Computed values

Ga2Al2SbAs3 [Fmm2] by PET-MAD-S 1.6 (machine-learned potential) → average volume per atom 24.3 Å³/atom
Cd4Te3S [P-43m] by DFT (PBEsol) → average volume per atom 31.7 Å³/atom
SrHBr [P4/nmm] by PBEsol+D3 → average volume per atom 20.3 Å³/atom; vs experimental value: volume 21.99 Å³/atom (diffraction)
Y2Sc3N5 [C2/m] by DFT (PBEsol) → average volume per atom 12.5 Å³/atom
Cu2WP2Cl2 [Fmm2] by r2SCAN+D3(BJ) → average volume per atom 21.8 Å³/atom
Co2ReWP2 [Pmn21] by SevenNet-l3i5 (machine-learned potential) → average volume per atom 12.1 Å³/atom
LiAgS [F-43m] by PET-OMAD-S (machine-learned potential) → average volume per atom 17.0 Å³/atom
orthorhombic ZnSiN2 by MACE-MPA-0+D3(BJ) (machine-learned potential) → average volume per atom 10.4 Å³/atom